Calculated properties

BiZnO$_3$ in P$\bar{1}$, #2 by r2SCAN meta-GGA -> modulus of rigidity 50.4 GPa, Young's modulus 130 GPa, transverse contraction ratio 0.29, theoretical density 8.59 g/cc, bulk modulus 94.6 GPa, universal elastic anisotropy (A$_U$) 0.85
BaMg8Zn4 in I4/mmm by r2SCAN meta-GGA -> modulus of rigidity 30.1 GPa, Young's modulus 73.5 GPa, transverse contraction ratio 0.22, theoretical density 3.55 g/cc, bulk modulus 43.8 GPa, universal elastic anisotropy (A$_U$) 0.32
Magnéli phase V$_4$O$_7$ by r2SCAN+U -> modulus of rigidity 92.4 GPa, Young's modulus 243 GPa, transverse contraction ratio 0.31, theoretical density 4.69 g/cc, bulk modulus 216 GPa, universal elastic anisotropy (A$_U$) 0.27
SrMo$_6$Se$_4$S$_4$ in P1, #1 by r2SCAN meta-GGA -> modulus of rigidity 30.2 GPa, Young's modulus 78.1 GPa, transverse contraction ratio 0.29, theoretical density 5.94 g/cc, bulk modulus 59.9 GPa, universal elastic anisotropy (A$_U$) 1.3
AuInS$_2$ in R$\bar{3}$m, #166 by r2SCAN meta-GGA -> modulus of rigidity 15.7 GPa, Young's modulus 43.8 GPa, transverse contraction ratio 0.39, theoretical density 6.55 g/cc, bulk modulus 58.8 GPa, universal elastic anisotropy (A$_U$) 13
NiCu$_5$ in Cmmm, #65 by r2SCAN meta-GGA -> modulus of rigidity 62.8 GPa, Young's modulus 168 GPa, transverse contraction ratio 0.34, theoretical density 9.28 g/cc, bulk modulus 174 GPa, universal elastic anisotropy (A$_U$) 1.8
cerussite (PbCO3) in Pnma by r2SCAN meta-GGA -> modulus of rigidity 22.9 GPa, Young's modulus 61.5 GPa, transverse contraction ratio 0.34, theoretical density 6.58 g/cc, bulk modulus 61.3 GPa, universal elastic anisotropy (A$_U$) 0.56 [observed: density = 6.6 g/cm³ (cerussite, average for mineral), bulk modulus = 63 GPa (powder, high-pressure X-ray diffraction)]
Fe$_5$Zn in Cmmm, #65 by r2SCAN meta-GGA -> modulus of rigidity 62.8 GPa, Young's modulus 167 GPa, transverse contraction ratio 0.33, theoretical density 7.95 g/cc, bulk modulus 160 GPa, universal elastic anisotropy (A$_U$) 3.0